Task: estimate the HSE06+D3 result for tungsten telluride (WTe<sub>2</sub>) (P6<sub>3</sub>/mmc, no. 194).
Answer: mean atomic volume 23 Å³/atom

Task: estimate the DFT (r2SCAN) result for thallium monoselenide (TlSe) (Fm-3m, no. 225).
Answer: mean atomic volume 27 Å³/atom
In the lab, TlSe (I4/mcm) shows a volume of 28.02 Å³/atom (diffraction).

Q: What does DFT (r2SCAN) give for W4Re8Al8Si15Bi4Sb (I4/mmm)?
A: The mean atomic volume is 16 Å³/atom.

Q: What does r2SCAN+rVV10 give for Ba<sub>2</sub>HgGe (Fm-3m, no. 225)?
A: The mean atomic volume is 33 Å³/atom.

Task: estimate the r2SCAN+rVV10 result for Zn2AsBr (I-42d, tetragonal).
Answer: mean atomic volume 24 Å³/atom

Task: estimate the r2SCAN+U result for sodium cuprate(III) (NaCuO<sub>2</sub>) (Pmmn, no. 59).
Answer: mean atomic volume 11 Å³/atom
Experimentally, NaCuO2 (C2/m) has a volume of 11.44 Å³/atom (diffraction).

Q: What does DFT (r2SCAN) give for Sc<sub>2</sub>BeBSe (P-6m2, no. 187)?
A: The mean atomic volume is 15 Å³/atom.

Task: estimate the DFT (r2SCAN) result for LaNiPO (P4/nmm).
Answer: mean atomic volume 17 Å³/atom
Measurements on it find a volume of 16.58 Å³/atom (296 K, diffraction).

Q: What does hybrid DFT (HSE06) give for LaZnAlP<sub>2</sub>O (Pmn2<sub>1</sub>, no. 31)?
A: The mean atomic volume is 20 Å³/atom.

Q: What does DFT (r2SCAN) give for CsZnVO<sub>4</sub>·H<sub>2</sub>O (P1, no. 1)?
A: The mean atomic volume is 14 Å³/atom.

Q: What does r2SCAN+rVV10 give for tetragonal silicon(IV) sulfide (I-42d, no. 122)?
A: The mean atomic volume is 22 Å³/atom.
In the lab, it shows a volume of 21.34 Å³/atom (diffraction).

Q: What does r2SCAN+U give for Ni<sub>3</sub>Au<sub>6</sub>O<sub>14</sub> (R-3, no. 148) (no spin)?
A: The mean atomic volume is 16 Å³/atom.

Task: estimate the r2SCAN+rVV10 result for WBSe<sub>3</sub> (P3m1, no. 156).
Answer: mean atomic volume 19 Å³/atom

Task: estimate the r2SCAN+U result for MgMn2O4 (Pbcm).
Answer: mean atomic volume 10 Å³/atom
Experimentally, MgMn2O4 (I41/amd) has a volume of 10.88 Å³/atom (diffraction).

Q: What does DFT (r2SCAN) give for TiNi<sub>4</sub>H (P4/m, no. 83)?
A: The mean atomic volume is 10 Å³/atom.

Task: estimate the DFT (r2SCAN) result for BeSiAs2 (P-4m2).
Answer: mean atomic volume 19 Å³/atom